First-principles data

## N in P63/mmc, +2% biaxial strain in the (0001) plane, other dimensions held
LDA results
theoretical E_gap: 6.11 eV
lab value: N2 (Pa-3): optical gap 8.5 eV (film, 6 K, VUV absorption)